formula & space group & system & method & atomic volume [Å³/atom] & expt. \\
\hline
SnPb2Si3Ge6 & P31m & -1.6% biaxial strain in the (0001) plane & DFT (r2SCAN) & 25.1 & - \\
AlB$_5$N$_5$P & P3m1, No. 156 & - & DFT (LDA) & 7.4 & - \\
Cd$_3$MgTe$_6$Zn$_2$ & P3m1, No. 156 & +1% biaxial strain in the (0001) plane & DFT-PBEsol & 32.4 & - \\
LuO$_8$Si$_2$Ta & I$\bar{4}$, No. 82 & +1.2% biaxial strain in the (001) plane & MACE-MPA-0+D3(BJ) (machine-learned potential) & 9.9 & - \\
CdHg$_4$Se$_5$ & I$\bar{4}$m2, No. 119 & - & PW91 & 30.6 & - \\
YHg & Pm-3m & - & DFT-PBEsol & 24.6 & volume 24.92 Å³/atom (diffraction) \\
Pb$_2$S$_2$SeSn$_2$Te & Pmm2, No. 25 & - & DFT-PBE & 30.1 & - \\
CaHfO$_6$PbTi & I$\bar{4}$, No. 82 & +1% biaxial strain in the (110) plane & PET-MAD-S 1.6+D3(BJ) (machine-learned potential) & 12.5 & - \\
Cs$_2$F$_{12}$Ni$_3$Zr & R$\bar{3}$m, No. 166 & - & DFT-PBE & 17.0 & - \\
Cl$_2$HgNa & P4/mmm, No. 123 & - & DFT-PBE & 26.1 & - \\
GeSi & Ama2, No. 40 & -1.6% uniaxial strain along [100] & DFT (LDA) & 20.4 & - \\
Ca$_2$O$_8$SrV$_2$ & R$\bar{3}$m, No. 166 & - & PBE+U & 13.7 & - \\